When a neutral Ga vacancy (site 4 of 4) in InGa2N3 [P3m1] (36-atom cell, from the pure elements) is calculated with PBE, the E<sub>form</sub> is 6.52 eV. When Sn<sub>2</sub>ZrTiO<sub>6</sub> [I4mm] is calculated with PBEsol, the ΔE<sub>f</sub> is -2.45 eV/atom. We ran PBEsol on spinel FeSc<sub>2</sub>S<sub>4</sub> (remark: doubtful) and found that its density of states within about 0.4 eV of the Fermi energy is 0.477 states/eV per atom and its spin polarisation near the Fermi level is -96.31 %. We ran r2SCAN on AlB2-type YB2 [P6/mmm] and found that its length of lattice vector a is 3.300 Å, its c lattice constant is 3.864 Å, its density is 5.037 g/cm^3, its nearest-neighbor distance averaged over all atoms is 2.175 Å and its shortest interatomic distance is 1.905 Å. Experiment gives it a = 3.304, c = 3.846 Å (AlB2 type) and a density of 5.05 g/cm³ (AlB2 type, calculated from lattice parameters). When Si-site Ga (Ga<sub>Si</sub>) in GeSiO<sub>4</sub> [Cmmm] (1 in 8) is calculated with PBE, the ΔE<sub>sub</sub> is 3.93 eV. We ran r2SCAN on a neutral P interstitial in NiSi3P4 [I-42m] (32-atom cell) and found that its max. displacement of host atoms is 0.881 Å. When a (11-20) slab of Ca<sub>2</sub>SbBr [P-6m2] (10.6 Å film) is calculated with AM05, the CBM depth below vacuum is 2.72 eV. When a neutral P-on-Ta antisite in TaNb3P4 [C2] (32-atom cell) is calculated with LDA, the calculated E<sub>LUMO</sub> − E<sub>HOMO</sub> is 0.000 eV. When a (010) slab of IrAl<sub>3</sub> [C2/m] (7.3 Å film) is calculated with LDA, the density of states within about 0.2 eV of the Fermi energy is 0.427 states/eV per atom. We ran r2SCAN+D3(BJ)-ATM on Hf2ZrSe6 [P-31m] and found that its cell volume per atom is 25.6 Å³/atom. We ran r2SCAN on Cd-site Ag (Ag<sub>Cd</sub>) (site 2 of 4) in Cd<sub>6</sub>SSe<sub>5</sub> [R3] (16.7% Ag) and found that its calculated maximum bandgap in the neighbourhood of the Fermi energy is 0.993 eV and its calculated E<sub>LUMO</sub> − E<sub>HOMO</sub> is 0.000 eV. We ran HSE06@PBE on a (10-10) slab of wurtzite SiGe (6.8 Å film, hydrogen-capped) and found that its CBM depth below vacuum is 3.17 eV. We ran PBEsol on GaAl6SiAs8 [P1] (close pair) (remark: doubtful) and found that its pairwise interaction energy ΔE<sub>int</sub> (positive = repulsive) is -0.047 eV. When a nanosheet of BiSbTe<sub>3</sub> [R3m] (2 layers) is calculated with HSE06@PBE (remark: doubtful), the valence band maximum below the vacuum level is 4.83 eV. When Hf-site Zr (Zr<sub>Hf</sub>) (site 3 of 4) in Hf<sub>4</sub>S<sub>2</sub>Se<sub>3</sub>Te<sub>3</sub> [P3m1] (1 in 12) is calculated with r2SCAN+D3(BJ), the length of lattice vector a is 3.794 Å, the c lattice constant is 25.45 Å, the average nearest-neighbor distance at the 6-coordinate dopant site is 2.783 Å and the atomic volume change ΔΩ/Ω<sub>0</sub> is 0.119 %. We ran PBEsol on O-site F (F<sub>O</sub>) (site 1 of 3) in RuIr<sub>3</sub>O<sub>8</sub> [Cmmm] (6.25% F) and found that its density of states within about 0.4 eV of the Fermi energy is 0.468 states/eV per atom. When a (110) slab of zinc-blende MgSe [F-43m] (6.3 Å film) is calculated with vdW-DF, the valence band maximum below the vacuum level is 5.68 eV. We ran PBE on Al<sub>13</sub>Ge<sub>2</sub>P<sub>12</sub>As<sub>3</sub> [Cm] (close pair) and found that its calculated maximum bandgap in the neighbourhood of the Fermi energy is 0.953 eV and its calculated E<sub>LUMO</sub> − E<sub>HOMO</sub> is 0.000 eV. We ran EAM (force field) on a (110) slab of W<sub>2</sub>Mo [C2/m] (9.0 Å film) and found that its surface energy γ is 2.84 J m-2. We ran rev-vdW-DF2 on a nanosheet of Sn<sub>2</sub>SSe [Pmc2<sub>1</sub>] (1 layer) and found that its cleavage energy is 0.50 J m-2. When orthorhombic GeS [Pnma] is calculated with LDA+SOC, the calculated lowest direct band-gap energy E<sub>dir</sub> is 1.075 eV. As measured, it has a smallest direct gap of 1.6 eV (single crystal, room-temperature absorption). When Mg<sub>2</sub>ZnS<sub>3</sub> [Immm] is calculated with r2SCAN0, the calculated maximum bandgap in the neighbourhood of the Fermi energy is 3.475 eV and the calculated E<sub>LUMO</sub> − E<sub>HOMO</sub> is 3.475 eV. We ran PBEsol on Ti<sub>2</sub>CoAl<sub>3</sub> [P4mm] and found that its cell volume per atom is 14.5 Å³/atom. When SrPbZrRuO<sub>6</sub> [I-4] is calculated with PBEsol, the total magnetic moment per atom is 0.20 μ_B/atom. When Hf<sub>2</sub>GeN<sub>2</sub>O<sub>3</sub> [Cmc2<sub>1</sub>] is calculated with PBE, the electron effective mass m* is 1.23 m_e. We ran rSCAN on TiMoSe4 [P-6m2] and found that its density of states within about 0.4 eV of the Fermi energy is 0.229 states/eV per atom. We ran PBE on Na<sub>4</sub>BrCl<sub>3</sub> [Pm-3m] and found that its density is 2.396 g/cm^3, its nearest-neighbor distance averaged over all atoms is 2.889 Å, its length of lattice vector a is 5.777 Å, its avg. distance from Cl to its 6 NNs is 2.889 Å and its avg. distance from Br to its 6 NNs is 2.889 Å. We ran EAM (force field) on a (10-10) slab of PdNi<sub>2</sub> [P-3m1] (4.6 Å film) and found that its surface energy γ is 1.75 J m-2. When a (100) slab of Li<sub>2</sub>GeO<sub>3</sub> [Cmc2<sub>1</sub>] (9.7 Å film) is calculated with rigid-ion Morse (force field), the surface energy γ is 0.73 J m-2. We ran PBE+D3(BJ) on a nanosheet of NbSTe [R3m] (2 layers) and found that its nearest-neighbor distance averaged over all atoms is 2.572 Å, its z<sub>max</sub> − z<sub>min</sub> of the atomic positions is 9.660 Å and its mean layer spacing is 6.276 Å. When a (110) slab of WMo [Cmme] (6.4 Å film) is calculated with LDA, the density of states within about 0.2 eV of the Fermi energy is 1.016 states/eV per atom. When SnSSe [P2<sub>1</sub>/m] (under +1.6% of biaxial strain in the (100) plane ({0001} on the underlying hexagonal axes)) is calculated with PBE+D3(BJ), the length of lattice vector a is 5.821 Å, the lattice parameter b is 3.818 Å and the c lattice constant is 6.596 Å.